First-principles data

compound & symmetry & case & lab value & theory & result \\
\hline
AlSiGeTaO8 & I-4m2 & +1% isotropic strain within the (001) plane & - & HSE06@PBE & computed smallest valence-to-conduction band gap at the same k-point 5.907 eV \\
Ta2NbCN2 & Imm2 & +1% isotropic strain within the (001) plane & - & PET-OMat-S (machine-learned potential) & mean atomic volume 12.0 Å3/atom \\
titanium tungsten aluminum carbide TiW3Al2C2 & P-6m2 & - & - & MACE-MPA-0 (machine-learned potential) & arithmetic mean of the Voigt and Reuss shear moduli 106.6 GPa; polycrystalline Young's modulus (Hill) 271.9 GPa; Γ-point frequency of the computational cell's topmost phonon branch 583.0 cm⁻¹; total energy with respect to the P3m1-ordered phase 5.467 meV per atom \\
6H-SiC & P63mc & - & - & PET-MAD-S 1.6 (machine-learned potential) & total-energy difference E − E_Cm -671.3 meV per atom \\
CdZnNb2S7 & C2 & +0.75% biaxial strain in the (001) plane & - & PBE0@PBE & computed smallest valence-to-conduction band gap at the same k-point 2.298 eV \\
ordered Cd0.25Zn0.75Se & P-43m & - & Cd0.25Zn0.75Se (alloy, F-43m): band gap = 2.46 eV (film, 15 K, photoluminescence) & GLLB-SC & computed smallest valence-to-conduction band gap at the same k-point 2.033 eV \\
Te2V2O9 & Fdd2 & +1% isotropic strain within the (001) plane & - & PBE & longest V bond length in the first coordination shell 2.097 angstrom; strain perpendicular to the (001) plane -0.415 % \\
Co-Cu-Al compound CoCuAl2 & P4/mmm & at 8 GPa & - & PBE & cell parameter a 2.850 angstrom; length of lattice vector c 5.851 angstrom; crystal density 6.166 g cm⁻³; average nearest-neighbour interatomic distance 2.466 angstrom; distance from cobalt to the closest atom in its first coordination shell 2.441 angstrom; longest Co bond length in the first coordination shell 2.441 angstrom \\